r2SCAN gives BiTeI (P3m1) (remark: signs depend on the cell's orientation) a frequency-doubling coefficient d31 of -51.9 pm/V, a frequency-doubling coefficient d22 of -51.1 pm/V and a frequency-doubling coefficient d33 of 3.77 pm/V.
r2SCAN gives Zr2NiAs2 (P63/mmc) a resistivity temperature coefficient α at room temperature of 0.36 % per K, a specific electrical resistance at 77 K of 7.0 uOhm cm, an electrical resistivity ρ at room temperature of a 8 nm wire oriented along the most favourable of the three axes of 90 uOhm cm, a current-weighted MFP at room temperature of 12 nm, a Drude momentum relaxation time at room temperature of 22 fs and an electronic contribution to the thermal conductivity at room temperature (Wiedemann–Franz law) of 18 W m⁻¹ K⁻¹.
In the lab, IrGe (Pnma) shows an electron–phonon coupling constant of 0.78 (polycrystal, by McMillan's formula, McMillan formula from measured Tc and calorimetric Debye temperature). PBEsol with spin–orbit coupling gives IrGe (Pnma) a free-carrier plasma frequency of 4.5 eV, a Fermi-surface rms of the electron group velocity of 0.45 ×10⁶ m/s, a density of states at the Fermi level for both spins of 0.58 per eV per atom, a λ_e-ph of 0.80, a transport EPC parameter of 0.81 and a phonon energy at 50% of the integrated transport EPC strength λ_tr of 7.7 meV.
r2SCAN gives Ag2BeGeS4 (I-4) a highest polar longitudinal optical phonon frequency of 542 cm-1.
r2SCAN gives SrHBr (P4/nmm) (at 300 K) a median phonon MFP for thermal transport of 9.9 nm, a median phonon group velocity (heat-carrying modes) of 1.9 km/s and a median relaxation time τ of the heat carriers of 5.7 ps.
r²SCAN+U and HSE06 predicts that brownmillerite Sr2MnGaO5 has a highest polar longitudinal optical phonon frequency of 735 cm-1.
r²SCAN with spin–orbit coupling predicts that CB electrons in C10H8CdN2O4S (P-421m) (remark: The electrons are so heavy that they may hop rather than move in bands, which the calculation assumes) has a Seebeck coefficient (1e+18 cm⁻³ doping, 900 K) of -758 uV/K, a Seebeck coefficient (1e+19 cm⁻³ doping, 900 K) of -560 uV/K, a Seebeck coefficient (1e+20 cm⁻³ doping, 900 K) of -360 uV/K and a Seebeck coefficient (1e+21 cm⁻³ doping, 900 K) of -151 uV/K.
r²SCAN+rVV10 and r²SCAN gives C6H6NO6PZn (P21/m) a band center of the strongest IR absorption of 2589 cm-1, an intensity of the strongest IR band of 4536 km/mol, a sum of IR intensities of 12606 km/mol and a highest polar longitudinal optical phonon frequency of 3566 cm-1.
r2SCAN gives Rb2B12H12 (Fm-3) a √⟨u²⟩ per Cartesian component for Rb at 0 K of 0.057 Å, a √⟨u²⟩ per Cartesian component for B at 0 K of 0.067 Å and a √⟨u²⟩ per Cartesian component for H at 0 K of 0.139 Å.
r2SCAN predicts that CaAu3Al7 (R-3c) has a Ca-projected mean phonon frequency of 176 cm-1, an Au-projected mean phonon frequency of 99 cm-1 and an Al-projected mean phonon frequency of 243 cm-1.
r²SCAN+rVV10 gives Sr2AuSb (Fm-3m) a √⟨u²⟩ per Cartesian component for Sr at 0 K of 0.046 Å, a √⟨u²⟩ per Cartesian component for Au at 0 K of 0.049 Å and a √⟨u²⟩ per Cartesian component for Sb at 0 K of 0.041 Å.
r²SCAN+rVV10 predicts that InGeAsS (P3m1) (temperature: 300 K) has a κ_L of 15 W m⁻¹ K⁻¹, an isotopically pure lattice thermal conductivity of 15 W m⁻¹ K⁻¹, a phonon thermal conductivity for a grain size of 100 nm of 7.9 W m⁻¹ K⁻¹, a thermal diffusivity due to phonons of 9.7 mm²/s, a heat capacity at constant volume (C_v) of 1.52 MJ/(m³ K) and a heat-capacity-weighted relative anharmonic linewidth (% of phonon frequency) of 0.58.
r²SCAN+U gives Mg2Ni2Ta2O9 (P-3c1) (temperature: 600 K) a κ_L of 3.9 W m⁻¹ K⁻¹, an isotopically pure lattice thermal conductivity of 4.0 W m⁻¹ K⁻¹, a phonon thermal conductivity for a grain size of 100 nm of 2.9 W m⁻¹ K⁻¹, a thermal diffusivity due to phonons of 1.1 mm²/s, a heat capacity at constant volume (C_v) of 3.58 MJ/(m³ K) and a heat-capacity-weighted relative anharmonic linewidth (% of phonon frequency) of 4.4.
r2SCAN gives CdAl4As4S (R3m) a maximum squared thickness-shear coupling factor of 0.0 %, a thin-film piezo coefficient e31f (max.) of 0.07 C/m² and a largest piezoelectric energy harvesting (PEH) figure of merit of 0.1 GPa.
r2SCAN predicts that ordered Cd0.2Zn0.8Se (I-4m2) (temperature: 300 K) has a 3rd-order/2nd-order force ratio in percent for thermal displacements with classical statistics of 21, a percentage contribution of four-phonon processes to the scattering of heat-carrying phonons of 18 and a coherences' conductivity κ_C as a percentage of total lattice thermal conductivity of 2.
r²SCAN+rVV10 predicts that Mg4CdSe5 (P3m1) has a vibrational free energy at 50 K of 32 meV atom⁻¹, a vibrational free energy at 100 K of 27 meV atom⁻¹, a vibrational free energy at 200 K of 7 meV atom⁻¹, a vibrational free energy at 298 K of -24 meV atom⁻¹, a vibrational free energy at 600 K of -162 meV atom⁻¹ and a vibrational free energy at 1000 K of -403 meV atom⁻¹.